Shear modulus: calculated and measured

beta-Si3N4 (P63/m). Calculations give 130.6 GPa with HSE06, 119.9 GPa with PBE and 131 GPa with r2SCAN. Experiment gives 121 GPa (ceramic, hot-pressed NC-132, with sintering additive, uncorroded), 122 GPa (β, ceramic, hot-pressed, directional average), 123 GPa (β) and 125 GPa (β, ceramic, isotropic polycrystal).

C40 VSi2. Calculations give 157.6 GPa with PBEsol, 148 GPa with PBE and 162.8 GPa with r2SCAN. Experiment gives 147.9 GPa (single crystal, Hill average of measured single-crystal elastic constants).

rock-salt HfC (Fm-3m). Calculations give 192.7 GPa with PBEsol, 195 GPa with r2SCAN and 198.8 GPa with LDA. Experiment gives 195 GPa (room-temperature experiment of Brown et al. 1966).

calcite-type NaNO3. Calculations give 14 GPa with HSE06, 17.19 GPa with LDA and 12.8 GPa with PBE. Measurements give 12 GPa (nitratine, single crystal, 298 K, isotropic average).